Computed values

| crystal | space group | system | functional | remark | result | measured |
|---|---|---|---|---|---|---|
| CaTi2O4-type magnesium chromite | - | - | SCAN | in its own antiferromagnetic order | magnetization M 0.00 Bohr magnetons per atom | - |
| Nb₅Ga₃ | I4/mcm, no. 140 | - | HSE06 | - | E_f -0.44 eV/atom | formation enthalpy = -212 kJ/mol (give or take 0.018, by direct synthesis calorimetry) |
| B3 beryllium selenide | - | - | PBE0 | - | calculated band gap 4.17 eV | band gap = 4.2 eV |
| L12 LaPd₃ | Pm3̄m, no. 221 | - | HSE06 | - | a 4.201 Å | a = 4.234 Å (diffraction) |
| Cs₂Sb | Pnma, no. 62 | - | GGA-PBEsol | it relaxed far from the starting structure | a 16.222 Å; unit cell dimension b 6.437 Å; c lattice constant 10.790 Å | a = 15.985, b = 6.319, c = 10.995 Å (diffraction, on the paper's own axes) |
| MgNi₃C | Pm3̄m, no. 221 | - | r2SCAN0 | - | Ni spin moment 0.27 Bohr magnetons | - |
| Bi₂Hg₃S₂Cl₈ | C2/m, no. 12 | - | r²SCAN | - | E_coh 2.37 eV/atom | - |
| titanite-type CaSi₂O₅ | C2/c, no. 15 | - | revPBE | - | calculated min. direct gap 4.91 eV | - |
| perovskite KCoF3 | Pm-3m | - | rev-vdW-DF2 | - | Co spin moment 2.47 Bohr magnetons | ordered moment = 3.3 μB (perovskite, for Co) |
| inverse spinel magnesium indium sulfide | Imma, no. 74 | r2SCAN-optimized structure | QSGW | - | calculated min. direct gap 2.69 eV | - |
| rutile ZnF2 | P42/mnm | on the r2SCAN structure | HSE06 | on the structure from r²SCAN, of the electrons alone, at long wavelengths | refractive index 1.52; double refraction 0.0307 | refractive index = 1.497 (rutile, single crystal) |
| tungsten tetraboride | P6₃/mmc, no. 194 | - | vdW-DF-cx | - | bulk modulus B_0 299 GPa | WB4 (hexagonal hP10, P63/mmc): bulk modulus = 262.5 GPa (single crystal, 295 K, single-crystal X-ray diffraction under pressure to 54 GPa) |